First-principles data

YScInN3 (Imm2, no. 44), shear strain of +5.4% between the [001] and [100] directions; DFT (PBEsol); minimum optical phonon frequency ω_min at the Γ point (imaginary modes negative): 110.1 cm^-1; orientationally averaged electronic relative permittivity εr,∞: 9.462; n∞ (orientational average): 3.076
cubic CaHfO3, external pressure of 12 GPa; DFT (PBE); volume: 13 Å³/atom
α-Mg3Sb2, biaxially strained by -1% in the (11-20) plane; r2SCAN meta-GGA; volume: 26 Å³/atom; vs lab value: unstrained Mg3Sb2 (P-3m1): volume 26.18 Å³/atom (diffraction)
LaFeSe3 (R3m, no. 160); DFT (PBE); electronic density of states near the Fermi level (within about 0.4 eV): 0.661 states/eV per atom
ZrPt3Si4 (Pm, no. 6), biaxially strained by +1.5% in the (001) plane; DFT (PBEsol); lattice constant a: 5.773 Å; b: 3.678 Å; unit cell dimension c: 6.061 Å; ρ: 10.18 g/cc; ⟨dNN⟩: 2.472 Å; shortest bond length from Pt to its first coordination sphere: 2.406 Å
Pb4HfZrSn2O12 (Amm2, no. 38), biaxially strained by -0.5% in the (100) plane; DFT (PBEsol); hole effective mass mh* harmonically averaged over directions: 0.643 m_0; strain energy Es: 0.590 meV atom⁻¹; direction-averaged in-plane stress σip (positive for tension): -1.440 GPa
MgZnGe2O4 (Pm, no. 6), ordered Pm structure with 42% unlike-atom pairs; DFT (PBEsol); calculated band gap: 2.3 eV
B1 GaN; GFN1-xTB (tight binding); volume: 11 Å³/atom; vs lab value: GaN (P63mc): volume 11.52 Å³/atom (diffraction)
SnGe2Sb2Te6 (R3m, no. 160); rev-vdW-DF2 (remark: doubtful: the average over energy may be far from the value at the Fermi level itself, and can even change the other way); electronic density of states near the Fermi level (within about 0.4 eV): 0.247 states/eV per atom
ordered Mo0.5W0.5O3 (P4mm, no. 99), biaxially strained by +2.25% in the (001) plane; LAK; volume: 15 Å³/atom
ordered Ge0.125Si0.875 (P-4m2, no. 115); GFN1-xTB (tight binding); K0: 83 GPa
Cs3ClBr2 (P-6m2); r2SCAN meta-GGA; volume: 47 Å³/atom
HfSeTe, 2D sheet, +0.75% in-plane biaxial strain; r2SCAN meta-GGA; electron affinity χ: 4.7 eV
ordered Hf0.5Zr0.5Se2 (P-3m1, no. 164), shear strain of +1.2% between the [1-100] and [11-20] directions; PBE+D3(BJ) (remark: doubtful: the gap is so narrow that the bands may be crossed or inverted); calculated band gap: 0.1 eV
YSb2BN4 (Cm), at 6 GPa; DFT (PBEsol); lattice constant a: 13.81 Å; b: 3.118 Å; unit cell dimension c: 4.744 Å; ρ: 6.496 g/cc; ⟨dNN⟩: 1.845 Å; Sb-site bond distance averaged over the first neighbor shell: 2.357 Å
GeSn3S5Se3 (Pm), -0.8% biaxial strain in the (001) plane; PET-MAD-S 1.6+D3(BJ) (machine-learned potential); strain energy Es: 1.472 meV atom⁻¹; direction-averaged in-plane stress σip (positive for tension): -1.288 GPa
CoFeNi6 (Fm-3m, no. 225); DFT (PBEsol); electronic density of states near the Fermi level (within about 0.2 eV): 1.206 states/eV per atom; spin polarisation of the electronic states near the Fermi level: -76.28 %; largest on-site spin moment: 2.810 μ_B
BaSrPbZrO6 (F-43m, no. 216); revPBE; electron effective mass m*: 0.38 m_0
GdPt3 (Pm-3m, no. 221), cell parameters taken from GdIr3; DFT (PBEsol); electronic density of states near the Fermi level (within about 0.2 eV): 0.625 states/eV per atom; average electron speed at the Fermi level: 4.365 10⁵ m/s; spin polarisation of the electronic states near the Fermi level: -3.16 %; largest on-site spin moment: 6.780 μ_B
BaMgCd2O4 (P4/mmm); MACE-MPA-0 (machine-learned potential) (remark: without LO-TO splitting); highest Γ-point phonon frequency: 563 cm^-1
ordered TiSi0.5Ge0.5 (C2/m, no. 12); AM05; calculated band gap: 0.0 eV
ordered W0.5Mo0.5Te2 (P-6m2, no. 187); PBE+D3(BJ); calculated lowest direct bandgap: 0.980 eV
tetragonal BaNi2As2 (I4/mmm, no. 139), +2% [001] uniaxial strain; DFT (PBE); Fermi-level density of states: 0.793 states/eV per atom; strain energy Es: 0.832 meV atom⁻¹; uniaxial stress (tension positive): 0.664 GPa
Sc2InGaO6 (Cm, no. 8); DFT (PBEsol); electron effective mass m*: 0.46 m_0